Simulation summary

delta-ZrH2 (space group Fm-3m) was studied in PBEsol, where its volume equals 9 Å³ per atom. When ZrH2 (I4/mmm) is measured, the volume is 9.13 Å³/atom (diffraction). Within PBEsol, Sb₄S₃Te₃ (space group Immm, orthorhombic) (under 8 GPa) is found to have a volume of 24 Å³ per atom. Within GFN1-xTB (tight binding), Ge3Si (space group P3m1) (+1.5% biaxial strain in the (0001) plane) is found to have a volume of 24 Å³ per atom. Within PET-OMAD-S (machine-learned potential), AgAl₃ (space group Pm-3m, cubic) is found to have a volume of 16 Å³ per atom. potassium wolframate (space group C2/m, monoclinic) (+1.6% equibiaxial strain in (001)) was studied in r2SCAN, where its volume equals 19 Å³ per atom. Measurements on unstrained K2WO4 (C2/m) find a volume of 18.36 Å³/atom (diffraction). rutile magnesium difluoride (space group P4₂/mnm, tetragonal) (initially in the rutile phase) was studied in SevenNet-l3i5 (machine-learned potential), where its volume equals 11 Å³ per atom. Experimentally, it has a volume of 10.88 Å³/atom (diffraction). Zr₂Ti₃N₅ (space group R-3m, rhombohedral) was studied in AM05, where its volume equals 10 Å³ per atom. Within PET-MAD-S 1.6 (machine-learned potential), GeSiO₄ (space group I-4, tetragonal) (+2.25% equibiaxial strain in (001)) is found to have a volume of 16 Å³ per atom. TaNbRu5Pt (space group Pmm2) (-3% biaxial strain in the (001) plane) was studied in PBEsol, where its volume equals 14 Å³ per atom. Within LDA, silicon dioxide (space group I4₁/amd, tetragonal) is found to have a volume of 8 Å³ per atom. Measurements on SiO2 (P3221) find a volume of 12.56 Å³/atom (diffraction). γ-Nb₄N₃ (+3% equibiaxial strain in (001)) was studied in SevenNet-0 (machine-learned potential), where its volume equals 13 Å³ per atom. WSiC₂ (space group P-4m2, tetragonal) was studied in vdW-DF-cx, where its volume equals 12 Å³ per atom.